First-principles data

Crystal  Symmetry  System  Functional  Remark  Result  experimental value
InGaAlP3  P3m1  +2.4% shear strain between [1-100] and [0001]  DFT-LDA  -  effective mass of electrons 0.11 m_e  -
FeNbAs2Cl2  P-6m2  no spin  DFT (PBEsol)  -  average DOS within approximately ±0.4 eV of the Fermi level 0.561 states/eV per atom  -
orthorhombic AsCu3S4  Pmn2_1, No. 31  ε_biax = +1.5% in the (001) plane  PBE+D3(BJ)  -  total energy per atom referenced to zero strain 3.867 meV per atom; average of the two in-plane principal stresses (tension taken as positive) 2.261 GPa  -
monoclinic ordered Ta0.5Nb0.5Re  C2/m, No. 12  -  DFT (PBEsol)  -  average DOS within approximately ±0.2 eV of the Fermi level 0.556 states/eV per atom; mean Fermi velocity ⟨v_F⟩ 6.519 10⁵ m/s  -
rhombohedral PbSeSnTe  R3m, No. 160  -  rev-vdW-DF2  -  calculated bandgap energy 0.16 eV  -
tetrataenite (FeNi)  -  +1.5% uniaxial strain parallel to [001]  DFT (PBE)  -  unit-cell parameter a 2.504 Å; c-axis length 3.627 Å; mass density 8.366 g/cm3; mean nearest-neighbor separation 2.504 Å; minimum first-shell coordination distance d_min of Fe 2.504 Å; longest Fe bond length in the first coordination shell 2.534 Å  unstrained FeNi (tetrataenite, P4/mmm): a = 2.533, c = 3.582 Å (X-ray diffraction), density 8.275 g/cm³ (calculated from cell)
BeZnSeTe  P3m1  -  DFT (PBEsol)  -  calculated E_g (direct) 1.193 eV  -
rhombohedral LiNO3  R-3c, No. 167  uniaxial ε_[11-20] = +1%, ε_⊥ = 0  DFT (PBEsol)  without LO-TO splitting  ω_max(Γ) 1409 1/cm  unstrained LiNO3 (R-3c): highest zone-centre phonon 1385 cm⁻¹ (single crystal, polarized Raman spectroscopy)
cubic ordered In0.75Ga0.25P  P-43m, No. 215  fixed In3GaAs4 cell  DFT (PBE)  doubtful  Voigt–Reuss–Hill shear modulus 26.22 GPa; aggregate Young's modulus Y (VRH) 62.62 GPa; elastic stiffness c11 60.25 GPa; elastic stiffness c12 21.09 GPa; elastic stiffness c44 31.88 GPa; Poisson's ratio ν_H in the Hill approximation 0.194  -
Ba4Ti3O10  Cmce  -0.75% uniaxial strain along [010]  SevenNet-l3i5 (machine-learned potential)  -  volume 14.3 Å³/atom  -
orthorhombic AgMo  Cmmm, No. 65  -  DFT (PBE)  doubtful: it includes the strain energy of another functional's geometry  enthalpy of formation 0.52 eV/atom  -
hexagonal C2HfSi  P6_3mc, No. 186  -  WC  -  effective mass of electrons 0.30 m_e  -